First-principles data

compound, space group, case, theory, remark, result, measured
Pd3Pt3Ge8, Pm, Pm order with 75% unlike pairs, TM, doubtful: it includes the strain energy of another functional's geometry, heat of formation -0.33 eV/atom, -
Cu₄CoTa, #216, -, SevenNet-l3i5 (machine-learned potential), -, Voigt–Reuss–Hill shear modulus 47.26 GPa; isotropic Young's modulus in the Voigt–Reuss–Hill (VRH) scheme 133.1 GPa; c11 320.9 GPa; c12 201.2 GPa; c44 40.32 GPa; isotropic Poisson ratio (VRH) 0.408, -
Zn₄Pt₅Mn, #123, -, DFT-LDA, -, net magnetization 0.42 μ_B/atom, -
ZnAg₂Br₄, #39, -, DFT (PBEsol), -, calculated band gap Eg 1.22 eV, -
ordered Zr₀.₅Ti₀.₅Co, #225, -0.8% (111) biaxial strain, DFT (r2SCAN), -, average volume per atom 14.8 A^3/atom, -
Ga₃AuSc₃Ge₂, #189, -, hybrid DFT (HSE06), -, heat of formation -0.65 eV/atom, -
Sb₄Te₃, #166, [112̄0]–[0001] shear strain: +3.6%, DFT-LDA, -, total energy per atom referenced to zero strain 5.712 meV atom⁻¹; shearing stress (τ) 1.682 GPa, -
SnCs₂Br₄I₂, #139, -, HSEsol, -, calculated minimum direct energy gap 1.642 eV, "SnCs2Br4I2 (alloy, Fm-3m): band gap = 1.63 eV (film, from diffuse reflectance spectra)"
Al₂Fe₂Y, #139, -, vdW-DF-cx, -, net magnetization 0.23 μ_B/atom, -
spinel Ga₂ZnO₄, #227, +0.5% (001) biaxial strain, DFT (PBEsol), -, average volume per atom 10.4 A^3/atom, -
C₂₂H₁₂O₂, #1, -, r2SCAN+D3(BJ), -, me* 1.67 m₀, -
SnPbSeTe, P4/nmm, -, DFT-LDA, -, reflectance at 589 nm 65.53 %; 589 nm refractive index 4.691; k at 589 nm 4.696; 193 nm refractive index 1.260; k at 193 nm 1.686, -